{"compound": "trigonal ZnHgCdTe3", "space_group": "P3m1, No. 156", "method": "PET-OMat-S (machine-learned potential)", "cell volume per atom [Å³ per atom]": 34.2}
{"compound": "tetragonal GeInSbS4", "space_group": "I-4m2, No. 119", "method": "PBE+SOC", "computed band gap [eV]": 0.00}
{"compound": "trigonal zinc silicon nitride (ZnSiN2)", "space_group": "P3m1, No. 156", "method": "PET-OMat-S (machine-learned potential)", "remark": "without LO-TO splitting", "maximum zone-center phonon frequency (no LO-TO splitting) [cm^-1]": 974}
{"compound": "monoclinic InCuAg", "space_group": "Cm, No. 8", "system": "+3% biaxial strain in (001), no Poisson relaxation", "method": "DFT (r2SCAN)", "density of electronic states g(E) within roughly 0.4 eV on either side of the Fermi level [states/eV per atom]": 0.244, "elastic strain energy [meV atom⁻¹]": 17.71, "⟨σ_∥⟩ (tension positive) [GPa]": 5.122}
{"compound": "tetragonal ScMgS2I", "space_group": "I-4m2, No. 119", "method": "GW (G0W0 from PBE)", "computed smallest valence-to-conduction band gap at the same k-point [eV]": 3.983}
{"compound": "trigonal Al3GaN4", "space_group": "P3m1, No. 156", "method": "HSE06@PBE", "computed smallest valence-to-conduction band gap at the same k-point [eV]": 4.711, "expt.": "Al0.75Ga0.25N (alloy, wurtzite, P63mc): band gap 5.25 eV (film, 300 K, deep-UV photoluminescence)"}
{"compound": "monoclinic VBiBa2O6", "space_group": "Pm, No. 6", "method": "MACE-MPA-0 (machine-learned potential)", "bulk modulus B_0 [GPa]": 56}
{"compound": "trigonal Ga7InTe3Se5", "space_group": "P3m1, No. 156", "system": "strained +1.12% in shear between [11-20] and [0001]", "method": "PBE+D3(BJ)", "remark": "doubtful: the gap is so narrow that the bands may be inverted", "effective mass of electrons [m_0]": 0.07}
{"compound": "orthorhombic W3HfS4O4", "space_group": "Cmmm, No. 65", "method": "MACE-MPA-0 (machine-learned potential)", "remark": "doubtful: it relaxed to a cell whose proportions differ from the given one's by over 8%", "polycrystalline shear modulus in the Voigt-Reuss-Hill approximation [GPa]": 41.39, "E_VRH [GPa]": 108.8}
{"compound": "B1 zirconium nitride", "system": "uniaxial strain ∥ [001]: -0.8%", "method": "SevenNet-l3i5 (machine-learned potential)", "remark": "without LO-TO splitting", "maximum zone-center phonon frequency (no LO-TO splitting) [cm^-1]": 471}
{"compound": "GeC7", "space_group": "P-43m", "method": "GFN1-xTB (tight binding)", "effective mass of electrons [m_0]": 0.58}
{"compound": "HfNb2TiO8", "space_group": "Cmm2", "system": "+1.5% uniaxial strain along [001]", "method": "DFT-LDA", "density of electronic states g(E) within roughly 0.4 eV on either side of the Fermi level [states/eV per atom]": 0.557, "largest local spin magnetic moment μ_spin [μ_B]": 0.000}
{"compound": "rhombohedral ZnMgSiGeO6", "space_group": "R3, No. 146", "system": "(0001) in-plane biaxial strain of -1.5%", "method": "DFT (r2SCAN)", "effective mass of electrons [m_0]": 0.35}
{"compound": "Li3CaGaTe4", "space_group": "P-43m", "method": "hybrid DFT (HSE06)", "computed smallest valence-to-conduction band gap at the same k-point [eV]": 1.441}
{"compound": "ReWS4", "system": "sheet", "method": "vdW-DF-cx", "density of electronic states g(E) within roughly 0.2 eV on either side of the Fermi level [states/eV per atom]": 0.482}
{"compound": "sobolevskite (BiPd)", "system": "at the lattice parameters of PdTe", "method": "DFT (r2SCAN)", "density of electronic states g(E) within roughly 0.2 eV on either side of the Fermi level [states/eV per atom]": 0.398, "⟨v_F⟩ [10⁵ m/s]": 9.515}
{"compound": "cubic sodium molybdate (Na2MoO4)", "space_group": "Fd-3m, No. 227", "system": "uniaxial strain ∥ [001]: +0.5%", "method": "rev-vdW-DF2", "remark": "doubtful", "effective mass of electrons [m_0]": 4.45}
{"compound": "hcp Co", "space_group": "P63/mmc", "system": "-2% biaxial strain in the (0001) plane", "method": "DFT (PBE)", "remark": "doubtful", "⟨v_F⟩ [10⁵ m/s]": 3.504}
{"compound": "tetragonal Na4BN2Cl", "space_group": "P4/mmm, No. 123", "method": "DFT (PBEsol)", "formation enthalpy [eV atom⁻¹]": -0.70}
{"compound": "MnFePtPd", "space_group": "Pmmm", "method": "SevenNet-l3i5 (machine-learned potential)", "bulk modulus B_0 [GPa]": 138}
{"compound": "InGa2As2P", "space_group": "P3m1", "method": "DFT (PBE)", "remark": "doubtful: it includes the strain energy of another functional's geometry", "formation enthalpy [eV atom⁻¹]": -0.27}
{"compound": "In6AlBN2P6", "space_group": "Imm2", "method": "hybrid DFT (HSE06)", "remark": "doubtful: the step to a band edge, which was taken from another method's bands, may not hold here", "computed band gap [eV]": 0.00}
{"compound": "cubic ZnNi4Zr", "space_group": "F-43m, No. 216", "method": "DFT (PBEsol)", "cell volume per atom [Å³ per atom]": 12.4}
{"compound": "rhombohedral Al5P3As2", "space_group": "R3m, No. 160", "method": "HSEsol", "computed smallest valence-to-conduction band gap at the same k-point [eV]": 2.989}
{"compound": "MnCoNi6", "space_group": "P4/mmm", "system": "-1.6% biaxial strain in the (001) plane", "method": "PET-OMat-S (machine-learned potential)", "cell volume per atom [Å³ per atom]": 10.9}
{"compound": "Mg2ZnO3", "space_group": "P-3m1", "method": "optB88-vdW", "cell volume per atom [Å³ per atom]": 9.8}
{"compound": "hexagonal MoSnS4", "space_group": "P-6m2, No. 187", "system": "+1.5% biaxial strain in (0001), no Poisson relaxation", "method": "DFT-LDA", "elastic strain energy [meV atom⁻¹]": 6.705, "⟨σ_∥⟩ (tension positive) [GPa]": 3.674}
{"compound": "zinc-blende indium arsenide", "space_group": "F-43m, No. 216", "system": "pressure: 4 GPa", "method": "MACE-MPA-0 (machine-learned potential)", "cell volume per atom [Å³ per atom]": 27.8, "expt.": "InAs (F-43m) at ambient pressure: volume 27.79 Å³/atom (diffraction)"}
{"compound": "orthorhombic SnTiPb2O6", "space_group": "Amm2, No. 38", "system": "strained +6.75% in shear between [001] and [010]", "method": "PBEsol+U", "remark": "doubtful", "direction-averaged hole mass m_h (harmonic mean) [m_0]": 0.750}
{"compound": "trigonal ZnHgTe2", "space_group": "P3m1, No. 156", "method": "Stillinger-Weber (force field)", "minimum optical phonon frequency ω_min at the Γ point (imaginary modes negative) [cm^-1]": 45.26}
{"compound": "tetragonal potassium tetrafluoropalladate(II) (K2PdF4)", "space_group": "P4/mmm, No. 123", "method": "DFT (PBEsol)", "remark": "doubtful", "effective mass of electrons [m_0]": 2.68}
{"compound": "trigonal Nb3WS7Se", "space_group": "P3m1, No. 156", "method": "PBE+D3(BJ)", "cell volume per atom [Å³ per atom]": 18.7}